Within B3PW91, CaMg2Al2Se6 (space group P1) is found to have a volume of 28.4 Å³ per atom.
Within rVV10, HfMoTe₆Zr (space group P3m1, no. 156) is found to have an energy of formation of -0.50 eV per atom.
Within PBE0, AgAlSe2 (space group P3m1) (+1.5% uniaxial strain along [1-100]) is found to have a volume of 21.6 Å³ per atom. In experiments on unstrained AgAlSe2 (I-42d), the volume is 23.83 Å³/atom (diffraction).
AgCuIn₂S₂Se₂ (space group P1, no. 1) was studied in PET-OMAD-S (machine-learned potential), where its transverse speed of sound in a polycrystal equals 1.780 km/s and its elastic Debye temperature equals 207.5 K.
Within PBEsol, AgCNS (space group Pnnm) (remark: without LO-TO splitting) is found to have a top optical phonon of 2170 cm⁻¹. In experiments on AgCNS (C2/c), the highest zone-centre phonon is 2150 cm⁻¹ (powder, Raman).
Within r2SCAN, Ta2Ru6Al3Zn (space group I4mm) is found to have a density of 10.88 g/cm³, a mean distance to the nearest neighbour of 2.621 Å, a lattice constant a of 4.356 Å, a lattice constant c of 17.94 Å, a mean distance from Al to its 14 nearest neighbours of 2.805 Å and a mean distance from Zn to its 14 nearest neighbours of 2.803 Å.
Within HSEsol, Li2GaScO4 (space group I-4) (on the lattice of Li2GaAlO4) (remark: without LO-TO splitting) is found to have a top optical phonon of 731 cm⁻¹.
Within HISS, AgCuAsO4 (space group I-4) (+3% shear strain between [100] and [001]) is found to have a net moment of 0.14 μB per atom.
Within TASK, Cd₄MgSe₅ (space group I-4m2, no. 119) is found to have a hole mass (harmonic mean over directions) of 0.454 m_e.
Si₅Sn (space group Imm2, no. 44) was studied in PBEsol (remark: without LO-TO splitting), where its top optical phonon equals 496 cm⁻¹.
Within r2SCAN, InOSr₃ (space group Pm-3m, no. 221) ((001) biaxial strain, ε∥ = +2%, ε⊥ = 0) is found to have a mean distance to the nearest neighbour of 2.844 Å, a shortest distance from Sr to its first shell of neighbours of 2.601 Å and a longest distance from Sr to its first shell of neighbours of 2.653 Å.
Within optB86b-vdW, Co₂Pd₃Pt₃ (space group Fmmm, no. 69) is found to have a net moment of 0.75 μB per atom.
Within PET-MAD-S 1.6 (machine-learned potential), CScTeY (space group P6₃mc, no. 186) is found to have a shear modulus (Hill average) of 68.63 GPa, a Young's modulus (Hill average) of 163.7 GPa, an elastic constant C11 of 170.4 GPa, an elastic constant C12 of 44.67 GPa, an elastic constant C13 of 46.03 GPa and an elastic constant C33 of 185.7 GPa.
Within r2SCAN, CsBiSe2 (space group R3m) is found to have a mean electronic relative permittivity of 8.029 and a long-wavelength refractive index (mean over directions) of 2.834.
Within PET-OMAD-S (machine-learned potential), MoN₄Ti₃ (space group P-6m2, no. 187) is found to have a bulk modulus of 277 GPa.
Al₂LaMg₆ (space group P4/mmm, no. 123) was studied in vdW-DF-cx, where its density of states within about 0.2 eV of the Fermi level equals 0.439 states/eV per atom.